DFT results

r2SCAN gives hexagonal Be₃ZnRbF₉ (P-6c2) a volume per atom of 13.3 Å³ per atom.
r2SCAN+U predicts that orthorhombic ZrNiKF₇ (Cmcm) has a volume per atom of 14.2 Å³ per atom.
r2SCAN gives rhombohedral VMgO₃ (R3c) a volume per atom of 9.8 Å³ per atom. In the lab, VMgO3 (Cmmm) shows a volume of 13.88 Å³/atom (diffraction).
r2SCAN+rVV10 gives triclinic Ti₂AlCsO₆ (P-1) a volume per atom of 13.9 Å³ per atom.